Crystal  Symmetry  Case  lab value  Method  Remark  Result
Zr3TiO8  P-4m2  at 7.5 GPa  -  DFT-PBEsol  -  atomic volume 10 Å³/atom
VPtTe4  P2/m  +1.5% uniaxial strain along [001]  -  DFT-PBE  -  total magnetic moment per atom 0.3 μB/atom
orthorhombic tridymite (SiO<sub>2</sub>)  C222<sub>1</sub>  -  SiO2 (phase not stated): band gap = 9.0 eV (indirect)  DFT-HSE06  -  theoretical band gap E<sub>g</sub> 7.3 eV
orthorhombic SrCaZrCrO<sub>6</sub>  Pmmm  -  -  DFT (LDA)  -  total magnetic moment per atom 0.2 μB/atom
FeB-type TiSi  Pnma  +2% uniaxial strain along [010]  -  DFT (LDA)  -  atomic volume 14 Å³/atom
omega-Ta  -  -  Ta (P-421m): volume = 18.41 Å³/atom (diffraction)  PET-OMAD-S (machine-learned potential)  -  atomic volume 18 Å³/atom
cubic barium titanium tin oxide Ba<sub>2</sub>TiSnO<sub>6</sub>  Fm-3m  -  -  DFT-PBE  -  lowest q = 0 optical phonon frequency ν<sub>opt</sub> (minus sign if imaginary) 114.8 cm⁻¹; average ε<sub>∞</sub> 5.333; orientationally averaged refractive index in the long-wavelength limit 2.309; birefringence (n<sub>e</sub> − n<sub>o</sub>) 0.000
cubic hafnium nitride HfN  Fm-3m  same cell size and shape as NbN  -  DFT-PBEsol  -  DOS within ~0.2 eV of E<sub>F</sub> 0.274 states/eV per atom; Fermi velocity averaged over the Fermi surface 11.74 10⁵ m/s
orthorhombic Nb<sub>2</sub>CN  Imma  -  -  vdW-DF  doubtful: it includes the strain energy of another functional's geometry  formation energy from the elements -0.9 eV/atom
calcite-type ScBO<sub>3</sub>  R-3c  -  refractive index = 1.78 (at 589 nm, least principal value, handbook value in mineralogists' notation)  DFT-PBEsol  -  lowest q = 0 optical phonon frequency ν<sub>opt</sub> (minus sign if imaginary) 175.2 cm⁻¹; average ε<sub>∞</sub> 3.954; orientationally averaged refractive index in the long-wavelength limit 1.988; birefringence (n<sub>e</sub> − n<sub>o</sub>) -0.095
trigonal mercury oxide HgO  P3<sub>2</sub>21  biaxial ε<sub>∥</sub> = +0.75%, (0001) plane  unstrained HgO (Imm2): volume = 16.13 Å³/atom (diffraction)  DFT (LDA)  -  atomic volume 15 Å³/atom
InGaAl2S5O  P1  -  -  DFT-PBEsol  doubtful  harmonic mean of the directional hole effective masses 1.038 mₑ